Within r2SCAN, ZnMgO<sub>2</sub> (space group No. 33) is found to have a maximum thickness-extensional electromechanical coupling k_t² of 14.4 %, a largest d<sub>33</sub> over all crystal orientations of 15.8 pC/N, a maximum longitudinal piezoelectric stress coefficient of 1.45 C m⁻², a maximum effective transverse piezoelectric coefficient e<sub>31</sub>,f of 1.45 C m⁻², a largest g<sub>33</sub> over all crystal orientations of 158.0 mV m/N and a maximum piezoelectric energy-harvesting FOM (e<sub>31</sub>,f)²/(ε_0ε_r) of 26.5 GPa.
Within r2SCAN, L12 Pt<sub>3</sub>Lu is found to have a cell volume per atom of 16.6 Å3/atom. As measured, it has a volume of 16.33 Å³/atom (diffraction).